Simulation summary

Al3Si5Ti4 (Cm, monoclinic)
functional: r²SCAN
atomic volume: 14.8 Å³ per atom

CeP2Rh2 (P4/nmm, tetragonal)
functional: GGA-PBE
atomic volume: 16.7 Å³ per atom

Ni3Sn2Sb2 (C2/m)
functional: PET-OMat-S (machine-learned potential)
atomic volume: 18.4 Å³ per atom

potassium metaantimonate (R-3, rhombohedral)
functional: SevenNet-l3i5+D3(BJ) (machine-learned potential)
atomic volume: 15.6 Å³ per atom
observed: volume = 15.11 Å³/atom (diffraction)

AlGaIn2N6Sc2 (Cm, monoclinic)
functional: GGA-PBE
atomic volume: 13.7 Å³ per atom

niobium(IV) selenide (Cm, monoclinic)
functional: PBE+D3(BJ)
atomic volume: 20.9 Å³ per atom
observed: NbSe2 (P-6m2): volume = 22.24 Å³/atom (diffraction)

Ba2SrSc2S6 (I4mm)
functional: GGA-PBEsol
atomic volume: 26.4 Å³ per atom

W6C5 (C2/m)
functional: PET-MAD-S 1.6 (machine-learned potential)
atomic volume: 10.8 Å³ per atom

Y2CoAgSb2 (R3m)
functional: PET-MAD-S 1.6 (machine-learned potential)
atomic volume: 23.2 Å³ per atom

K4CdAs2 (R-3m)
functional: GGA-PBEsol
atomic volume: 37.4 Å³ per atom
observed: volume = 38.42 Å³/atom (diffraction)

elpasolite Cl6Cs2KSc (Fm-3m, cubic)
functional: PET-OMat-S (machine-learned potential)
atomic volume: 33.9 Å³ per atom

C2Ge2SiSn3 (P3m1, trigonal)
functional: GGA-PBEsol
atomic volume: 19.4 Å³ per atom

TiW12Zr (Cmmm, orthorhombic)
functional: EAM (force field)
atomic volume: 16.3 Å³ per atom

Ni3Sn (P63/mmc)
functional: SevenNet-l3i5 (machine-learned potential)
atomic volume: 12.9 Å³ per atom
observed: volume = 12.89 Å³/atom (diffraction)

LaNbO8Si2 (I-4m2, tetragonal)
functional: r²SCAN
atomic volume: 11.9 Å³ per atom

Au3S3Sb (R3c, rhombohedral)
functional: SevenNet-l3i5 (machine-learned potential)
atomic volume: 23.9 Å³ per atom

Cd4S2SeTe (Pm, monoclinic)
functional: PET-OMat-S (machine-learned potential)
atomic volume: 29.5 Å³ per atom

Ag3W (Fm-3m, cubic)
functional: vdW-DF-cx
atomic volume: 16.5 Å³ per atom

CsTlSnCl6 (F-43m)
functional: PET-OMat-S (machine-learned potential)
atomic volume: 32.3 Å³ per atom

O4SiSn (Cc, monoclinic)
functional: GGA-PBE
atomic volume: 21.5 Å³ per atom

Ge3Pd3PtSi (Imm2, orthorhombic)
functional: PET-OMAD-S (machine-learned potential)
atomic volume: 15.1 Å³ per atom

AgTi2 (I4/mmm, tetragonal)
functional: PET-OMat-S (machine-learned potential)
atomic volume: 17.3 Å³ per atom

Bi2SSe2 (R-3m, rhombohedral)
functional: r²SCAN+rVV10
atomic volume: 28.0 Å³ per atom

TaMo3 (Fm-3m)
functional: PET-OMAD-S (machine-learned potential)
atomic volume: 15.8 Å³ per atom